Computed values

Cd2Pb2SeTe3 in Pmmm; LDA; volume 28.1 Å³/atom
Al2B2N3P in Pmm2, at 1 GPa; rev-vdW-DF2; mean electron mass 0.45 m_e
AlGaInSb3 in Cm; PET-OMAD-S+D3(BJ) (machine-learned potential) (remark: without LO-TO splitting); top optical phonon 319 cm-1
ordered In0.8Al0.2P in Cm, uniaxial strain ∥ [010]: -2.25%; PBEsol+D3(BJ); calculated smallest direct gap 1.072 eV; vs measured: In0.8Al0.2P (P63mc): band gap 1.8 eV (nanostructure, 300 K, broad cathodoluminescence peak assigned to the shell)
ordered WSe1.5Te0.5 in P-6m2, P3m1 ordering, 9% unlike pairs; PET-MAD-S 1.6+D3(BJ) (machine-learned potential); energy relative to the P3m1 order with 6% unlike pairs -4.144 meV/atom
Zn3HgTe4 in P63mc; HSE06@PBE; calculated smallest direct gap 1.585 eV
NiHfGe5 in P4/mmm; MACE-MPA-0 (machine-learned potential); volume 18.0 Å³/atom
wurtzite CdSe in P63mc, at p = 4 GPa; LDA; change in volume -5.756 %
Nb3CoS6 in P6322, +3% biaxial (0001) strain at constant perpendicular cell length; PBEsol; calculated band gap 0.00 eV; vs measured: unstrained Nb3CoS6 (P6322): band gap 0 eV (metallic, no gap)
WNbSe2Te2 in P3m1; PBEsol (remark: doubtful: it includes the strain energy of another functional's geometry); energy of formation -0.46 eV/atom
ilmenite NaSbO3, +1.2% isotropic strain within the (0001) plane; revPBE; volume 14.8 Å³/atom; vs measured: unstrained NaSbO3 (R-3): volume 12.92 Å³/atom (diffraction)
Sn6Fe3Mo3Zr in Cmm2; PBE; density 8.682 g/cm³; mean distance to the nearest neighbour 2.778 Å; lattice constant a 5.446 Å; lattice constant b 9.614 Å; lattice constant c 9.198 Å; mean distance from the Sn site to its first shell of neighbours 2.842 Å